First-principles data

CoGeTe (Pbca), (001) surface, 5.5 Å film by HSE → computed smallest direct gap 0.754 eV; vs experiment: bulk CoGeTe (orthorhombic, Pbca): band gap 0.6 eV (approximate)
KCuCl2, (11-20) slab, about 10 Å thick, orientation given in the ordered crystal's axes, with sodium in place of the outermost potassium by HSE → computed smallest direct gap 4.761 eV
Sr2CN2F2(11-20) (P-3m1), 10.0 Å thick layer by HSE → computed smallest direct gap 3.717 eV
PbSnPo2 (R-3m), (10-10) surface, 8.0 Å film by HISS → computed smallest direct gap 0.967 eV
MoReS4 (Cm), atomically thin sheet, 1-layer slab by rVV10 → computed smallest direct gap 0.586 eV
Rb2NaRhF6(110) (Fm-3m), 6.0 Å thick layer by HISS → computed smallest direct gap 5.638 eV
YBiV2O8 (I-4m2), (100) surface, 10.8 Å film by GGA-PBEsol → computed smallest direct gap 2.794 eV; vs experiment: bulk Bi0.5Y0.5VO4 (alloy, I41/amd): band gap 2.7 eV (diffuse reflectance onset)
ZnWO4 (P21/c) by HSE → computed smallest direct gap 2.170 eV
η-UO3(100), 5.2 Å thick layer by HSE → computed smallest direct gap 4.058 eV; vs experiment: bulk UO3 (P21): band gap 2.17 eV (experimental value quoted from Idriss)
Ge4S2SeTe(010) (P21/m), 9.8 Å thick layer by HSE → computed smallest direct gap 0.866 eV
Cs2Hg3Ge2S8(110) (P-1), 8.0 Å thick layer by TM → computed smallest direct gap 2.139 eV
KLi2SbSe4(100) (I-42m), 10.5 Å thick layer by HSE12 → computed smallest direct gap 2.862 eV
Cd5Se4Te(100) (I-4), 4.9 Å thick layer by GAM → computed smallest direct gap 1.657 eV; vs experiment: CdSe0.8Te0.2 (alloy, P63mc): band gap 1.56 eV (film, optical absorption)
PbSn2Se2Te (P3m1), (11-20) surface, 8.6 Å film by HSE → computed smallest direct gap 1.517 eV
CoAsO4 (C2/m) by sX-LDA → computed smallest direct gap 5.195 eV
ScNbO4(110) (C2/m), 7.4 Å thick layer by r²SCAN → computed smallest direct gap 4.265 eV; vs experiment: bulk ScNbO4 (monoclinic wolframite-type, P2/c): band gap 4.8 eV (powder, UV-vis diffuse reflectance)
Sr2AgO2Br(11-20) (R-3m), 8.0 Å thick layer by HSE → computed smallest direct gap 3.417 eV
Ga3AlPSb3, (11-20) slab, about 8 Å thick, orientation given in the ordered crystal's axes, with bismuth in place of the outermost antimony by HISS → computed smallest direct gap 1.787 eV
Y2GeCl2 (R-3m), atomically thin sheet, 3-layer-thick film by HSE06+D3 → computed smallest direct gap 1.098 eV
Na2PtTe2(010) (Cmc21), 11.4 Å thick layer by HSE12s → computed smallest direct gap 1.418 eV
PbTe, (11-20) slab, thickness ≈ 11 Å, Ge substituted for the outermost Pb by HISS → computed smallest direct gap 0.446 eV
Bi2Se2Te (Immm) by GGA-PBEsol → computed smallest direct gap 0.254 eV; vs experiment: Bi2Se2Te (alloy, R-3m): band gap 0.25 eV (ARPES at 10-80 K)
CdZn2STe2 (P3m1) by LDA → computed smallest direct gap 0.450 eV
MgHN (Ama2) by HISS → computed smallest direct gap 4.794 eV
BiInSb2Te6 (Pm), sheet, 2 layers by MGGAC → computed smallest direct gap 0.886 eV
K2CdSnS4 (I-42m) by SCAN → computed smallest direct gap 2.720 eV
Cs3RbK2Sb2 (P3m1) by sX-LDA → computed smallest direct gap 0.541 eV
Re2SSeTe2 (P-1), atomically thin sheet, 3-layer-thick film by r2SCAN+D3(BJ) → computed smallest direct gap 1.100 eV
GaSBr (Pmn21), sheet, 2 layers by LDA → computed smallest direct gap 2.183 eV
Al2S3(100) (C2/m), 7.4 Å thick layer by LDA → computed smallest direct gap 1.354 eV; vs experiment: bulk Al2S3 (α, P61): band gap 4.1 eV (300 K)
CsBiSTe (R3m) by sX-LDA → computed smallest direct gap 1.688 eV
In3Ga2As2Sb3(100) (I-4m2), 8.7 Å thick layer by HSE → computed smallest direct gap 0.920 eV